FeSeS in Pmn2₁, No. 31 by HSE06 hybrid DFT -> theoretical band gap 1.86 eV
MoFeO₃ in R3c, No. 161 by r²SCAN+U -> theoretical band gap 1.70 eV
Ba₂Si₅O₁₂ in P2₁3, No. 198 by r²SCAN0 -> theoretical band gap 7.92 eV
RuNOF₃ in Aea2, No. 41 by HSE06 hybrid DFT -> theoretical band gap 3.27 eV
LiAl2O4H in P-3m1 by r2SCAN meta-GGA -> theoretical band gap 7.05 eV
GaAg₂Rb₃S₄ in P2₁/c, No. 14 by HSE06 hybrid DFT -> theoretical band gap 3.07 eV
Al₄NiMgTl₂F₁₈ in P1̄, No. 2 by HSE06 hybrid DFT -> theoretical band gap 5.32 eV
Hg2Cd2GeS6 in Cc by HSE06 hybrid DFT -> theoretical band gap 1.79 eV
ordered Mg₀.₅Hg₀.₅Au₂O₄ in P2/c, No. 13 by HSE06 hybrid DFT -> theoretical band gap 2.58 eV
Sb2SeS2 in R3m by HSE06 hybrid DFT -> theoretical band gap 0.66 eV; vs measured: Sb2SeS2 (alloy, Pnma): band gap 1.42 eV (film, optical transmission)
GeSe₃ in Pbcm, No. 57 by HSE06+D3 -> theoretical band gap 1.38 eV; vs measured: GeSe3 (amorphous): optical gap 2.12 eV (film, evaporated, annealed at 250 C, Tauc plot)
AlScTeO₆ in P312, No. 149 by HSE06 hybrid DFT -> theoretical band gap 5.30 eV